Computed values

[r²SCAN+rVV10] VTi3Te8 (R-3m, no. 166): net moment = 0.12 μB per atom
[vdW-DF-C09] Pb2SnZnTe4 (P4/mmm, no. 123), at 6 GPa: theoretical band gap = 0.00 eV
[LDA] TiCo2Sn (P4/mmm, no. 123), +0.5% biaxial strain in the (001) plane: density of states within about 0.2 eV of the Fermi level = 0.925 states/eV per atom, mean Fermi velocity = 1.878 10⁵ m/s, spin polarisation near the Fermi level = -20.63 %, largest spin moment on one atom = 0.641 μB [experimental value: unstrained TiCo2Sn (Fm-3m): ordered moment 1.03 μB (for Co, Moment per Co)]
[r²SCAN] MgZn6S6Se (R3m, no. 160), +2% biaxial strain in the (0001) plane, other dimensions held: mean electron mass = 0.19 electron masses
[LDA] Cd4S3Te (Pm) (remark: doubtful: it includes the strain energy of another functional's geometry): energy of formation = -0.57 eV per atom
[vdW-DF-cx] Lu6Zn4CdSi (Cmmm, no. 65), on the lattice of Sc6Zn4CdSi: density of states within about 0.4 eV of the Fermi level = 0.645 states/eV per atom
[r²SCAN] V2MoO6 (P-31m), +3.6% biaxial strain in the (0001) plane: volume = 10.4 Å³ per atom
[SevenNet-l3i5+D3(BJ) (machine-learned potential)] ScSbSe3 (P21/m, no. 11): shear modulus (Hill average) = 14.11 GPa, Young's modulus (Hill average) = 37.31 GPa, Poisson's ratio (Hill average) = 0.322